Calculations on Cs4BiAsSb4 (space group Fmm2, orthorhombic) with hybrid DFT (HSE06) yield a mean electron effective mass of 1.44 m_e.
Calculations on InAl3P2Sb2 (space group R3m, rhombohedral) (under biaxial strain of +1% in the (0001) plane) with DFT (r2SCAN) (remark: without LO-TO splitting) yield a highest zone-center phonon frequency of 431 cm-1.
Calculations on rubidium sodium rhodium iodide (Rb2NaRhI6) (space group P-3m1, trigonal) with DFT (r2SCAN) yield a density of 4.147 g/cm³, a mean distance to the nearest neighbour of 2.969 Å, a lattice constant a of 8.034 Å, a lattice constant c of 7.581 Å and a mean distance from I to its nearest neighbour of 2.714 Å.
Calculations on Li2Ta2SeS3 (space group P3m1, trigonal) (uniaxially strained by +1.5% along [1-100]) with PET-OMat-S (machine-learned potential) yield a volume of 16.5 Å³/atom.
Calculations on thortveitite-type scandium pyrogermanate (space group C2/m, monoclinic) with DFT-LDA yield a volume of 12.0 Å³/atom.
With BEEF-vdW, we obtain for magnesium zinc selenide (MgZn2Se3) (space group P3m1, trigonal) an elastic Debye temperature of 255.5 K.
With vdW-DF2, we obtain for the Sr-Ag-In compound Sr2Ag3In (space group Cm, monoclinic) (external pressure of 3 GPa) a volume of 27.5 Å³/atom.
With DFT (PBEsol), we obtain for wurtzite cadmium sulphide (space group P63mc, hexagonal) a volume of 24.7 Å³/atom. In the lab, CdS (P63mc) shows a volume of 25.12 Å³/atom (diffraction).
Calculations on the Co-Au compound CoAu (space group P4/nmm, tetragonal) with DFT (PBEsol) yield a lowest optical phonon at the zone centre (negative if imaginary) of 64.39 cm⁻¹.
Calculations on WPd2 (space group Immm) with r2SCAN+D3(BJ) yield a density of states within about 0.2 eV of the Fermi level of 0.528 states/eV per atom and a mean Fermi velocity of 5.305 10⁵ m/s.
With PET-OMat-S (machine-learned potential), we obtain for Sc4Zr2Al2ON (space group I4/mmm, tetragonal) a shear modulus (Hill average) of 66.35 GPa, a Young's modulus (Hill average) of 166.6 GPa, an elastic constant C11 of 210.9 GPa, an elastic constant C12 of 49.84 GPa, an elastic constant C13 of 72.16 GPa and an elastic constant C33 of 211.3 GPa.
With CAM-B3LYP, we obtain for Na4H2O2BrCl (space group Pm, monoclinic) (uniaxially strained by -1% along [010]) (remark: without LO-TO splitting) a highest zone-center phonon frequency of 3827 cm-1.
Calculations on the Y-Rh-Al-Ga compound Y2Rh4AlGa3 (space group Amm2, orthorhombic) with HSEsol yield a volume of 17.2 Å³/atom.
Calculations on MgZn3S2Se2 (space group R3m) (-1% uniaxial strain along [0001]) with evGW0@r2SCAN yield a calculated band gap of 3.15 eV.
With hybrid DFT (HSE06), we obtain for the Rh-Pd-Cu-Al compound RhPdCuAl (space group F-43m, cubic) (external pressure of 3 GPa) a lowest optical phonon at the zone centre (negative if imaginary) of 186.7 cm⁻¹.
With N12, we obtain for rubidium calcium magnesium arsenide (Rb2CaMgAs2) (space group P-4m2, tetragonal) a mean electron effective mass of 0.15 m_e.
With DFT (r2SCAN), we obtain for the Ca-La-Al compound Ca2LaAl9 (space group R-3m, rhombohedral) a volume of 20.5 Å³/atom.
Calculations on tantalum diantimonide (TaSb2) (space group I4/mmm, tetragonal) (at the lattice parameters of HfSb2) with DFT (r2SCAN) yield a mean distance to the nearest neighbour of 3.018 Å and a mean distance from the Ta site to its 10 nearest neighbours of 3.107 Å.
Calculations on the Ti-Cr-Mn-Fe compound Ti2CrMn2Fe (space group C2/m, monoclinic) with r2SCAN+rVV10 (remark: doubtful) yield a density of states within about 0.2 eV of the Fermi level of 0.670 states/eV per atom, a spin polarisation near the Fermi level of 10.26 % and a largest spin moment on one atom of 2.519 μB.
Calculations on sodium lithium strontium bromide (NaLiSrBr4) (space group Cm, monoclinic) with PET-OMAD-S (machine-learned potential) yield a bulk modulus of 11 GPa.
Calculations on the Ta-Fe-Co-Ni compound Ta2FeCoNi4 (space group Cmmm, orthorhombic) with PBEsol+SOC yield a calculated band gap of 0.00 eV.
With hybrid DFT (HSE06), we obtain for Ga3SiCN3 (space group Pm) a calculated band gap of 3.85 eV.
With DFT (r2SCAN), we obtain for BaSr2ZrAl2O9 (space group P-3m1) (+1% biaxial strain in the (0001) plane) a calculated band gap of 0.00 eV.
Calculations on CsSiH3 (space group P21/m) with WC yield a calculated band gap of 1.95 eV.